DFT results

Within DFT (PBE), the neutral point defect Sc(Mg) in B4 Mg1 Sc1 (Pmmm, no. 47) (supercell size: 24 atoms) is found to have a density of states within about 0.4 eV of the Fermi energy of 0.233 states/eV per atom.

Cd1 Mg1 O8 Zn6 (Cm, no. 8) was studied in DFT (PBEsol), where its directionally averaged hole effective mass (harmonic mean) equals 0.538 m₀ and its enthalpy of mixing ΔH_mix from the Pm end members CdZn3O4 and MgZn3O4 equals 2.618 meV per atom.

Within AM05, C3 Ge1 Si5 Sn1 (Cm, no. 8) is found to have a density of states within about 0.4 eV of the Fermi energy of 0.152 states/eV per atom.

The (001) face of lime (calcium oxide) (19.4-Å-thick slab) was studied in PBEsol+D3(BJ), where its CBM depth below vacuum equals 1.08 eV. Experiment gives CaO (Fm-3m) an electron affinity of 1 eV.

The point defect Fe(Pt) (site 1 of 3) in a sheet of ordered PtS0.25Se1.75 (1-in-8 replacement) was studied in DFT (PBE) (remark: doubtful), where its CBM depth below vacuum equals 5.08 eV.

Within DFT (PBE), YSc2Al2N5 (C2/m) is found to have an a-axis length of 10.38 Å, a b-axis lattice constant of 3.113 Å and a lattice parameter c of 7.732 Å.

Within DFT (PBEsol), the (110) face of Pb1 Sn1 Te2 (P4/mmm, no. 123) (12.7-Å-thick slab) is found to have an ionisation energy of 4.20 eV.

Within revPBE, the (11-20) face of B1 P1 Ta2 (R-3m, no. 166) (10.0-Å-thick slab) (remark: doubtful: it includes the strain energy of another functional's geometry) is found to have a surface energy γ of 2.34 J/m2.

Within r2SCAN meta-GGA, SnPbGe2Se4 (Pm) is found to have an average electron effective mass of 0.37 m₀.

Within DFT (PBE), ordered Sc0.5Al0.5N (P3m1, no. 156) is found to have an a-axis length of 3.341 Å and a lattice parameter c of 5.198 Å.

The point defect F(O) in hexagonal lithium peroxide (1-in-16 replacement) was studied in DFT (PBEsol), where its total magnetic moment per cell equals 0.989 μB and its highest spin moment of any atom equals 0.167 μB.

The (100) face of MnP-type platinum monogermanide (Pnma, no. 62) (8.6-Å-thick slab) was studied in DFT (PBE), where its vacuum work function equals 4.77 eV.

O8 Sn1 Ti3 (R-3, no. 148) was studied in DFT (PBE), where its mean atomic volume equals 10.3 Å³ per atom.

Ga substituting for Si in chalcopyrite MgSiAs2 (I-42d) (1 in 8) was studied in rVV10, where its calculated largest energy gap near the Fermi level equals 1.188 eV and its calculated gap between the highest occupied and lowest unoccupied levels equals 0.000 eV. Measurements on undoped MgSiAs2 (I-42d) find a band gap of 1.83 eV.

The (0001) face of CoTiO3 (cobalt titanate) (R-3, no. 148) (4.6-Å-thick slab) was studied in SevenNet-0 (machine-learned potential), where its surface energy γ equals 0.60 J/m2.

A neutral Hf-on-Zr antisite (site 1 of 2) in HfZr3O8 (I-42m) (24-atom cell) was studied in HSE06@PBE, where its calculated largest energy gap near the Fermi level equals 6.227 eV and its calculated gap between the highest occupied and lowest unoccupied levels equals 6.227 eV.

Within r2SCAN meta-GGA, Hf1 Si6 Ta2 (C222, no. 21) is found to have a formation enthalpy of -0.47 eV per atom.

Within DFT (PBE), Ca1 Si2 Zr1 (Amm2, no. 38) is found to have a mean atomic volume of 20.1 Å³ per atom.

Within DFT (PBEsol), the neutral point defect Zr(Pb) in Hf2 Mo1 Pb2 Zr1 (C2/m, no. 12) (supercell size: 36 atoms) is found to have a density of states within about 0.4 eV of the Fermi energy of 0.688 states/eV per atom.

Co1 Fe2 Ni1 (Cmcm, no. 63) was studied in DFT (PBEsol), where its formation enthalpy equals 0.01 eV per atom.

K2Zn6O7 (P42/mnm) was studied in r2SCAN meta-GGA, where its calculated band gap Eg equals 1.37 eV.

Within vdW-DF, the (10-10) face of Co1 Ni2 Si6 (P-3m1, no. 164) (13.1-Å-thick slab) (remark: doubtful: it includes the strain energy of another functional's geometry) is found to have a surface energy γ of 1.30 J/m2.

The (11-20) face of La1 N5 Y4 (R-3m, no. 166) (3.5-Å-thick slab) was studied in DFT (PBE), where its ionisation energy equals 2.65 eV.

Within DFT (PBE), the point defect In(Ge) in ordered Ge1.5Si1.5N4 (R3, no. 146) (1-in-6 replacement) (remark: doubtful) is found to have a total magnetic moment per cell of 0.995 μB and a highest spin moment of any atom of 0.161 μB.

A 2D sheet of Se6 Sn2 Ti1 was studied in DFT (PBE), where its density of states within about 0.4 eV of the Fermi energy equals 0.244 states/eV per atom.

Within r2SCAN+rVV10, the neutral point defect Ti(i) in TiS2 (titanium disulfide) (P-3m1, no. 164) (27-atom simulation cell, Ti-rich chemical potentials) (remark: doubtful: it includes the strain energy of another functional's geometry) is found to have a formation enthalpy of -2.75 eV.

Within DFT (PBE), the point defect Hf(Ti) in ordered Zr0.5Ti0.5N (R-3m, no. 166) (1-in-7 replacement) is found to have an a-axis length of 3.151 Å, a lattice parameter c of 15.38 Å, an average bond length at the dopant site (6 nearest neighbors) of 2.213 Å and a volumetric strain based on volume per atom of 1.654 %.

Hf1 Mo1 N2 (P-6m2, no. 187) was studied in DFT (PBE), where its density of states within about 0.4 eV of the Fermi energy equals 0.571 states/eV per atom.

The (001) face of moganite (silica) (13.7-Å-thick slab) was studied in DFT-LDA, where its calculated band gap Eg equals 2.57 eV. Measurements on bulk SiO2 (phase not stated) find a band gap of 9.0 eV (indirect).

Within DFT (PBE), the (0001) surface of ilmenite-type ZnTiO3 (R-3) (4.7 Å film) is found to have a surface energy γ of 0.53 J/m2.

Within WC+U, Cl8 Mn1 Na4 Ni1 (P2/m, no. 10) (remark: doubtful: it includes the strain energy of another functional's geometry) is found to have an enthalpy of mixing ΔH_mix from the Pbam end members Na2MnCl4 and Na2NiCl4 of 1.251 meV per atom.

Ge substituting for Al (next to 4 Ag and 8 Al) in AgAl3 (C2/m) (1 in 27) was studied in DFT (PBE), where its density of states within about 0.4 eV of the Fermi energy equals 0.358 states/eV per atom.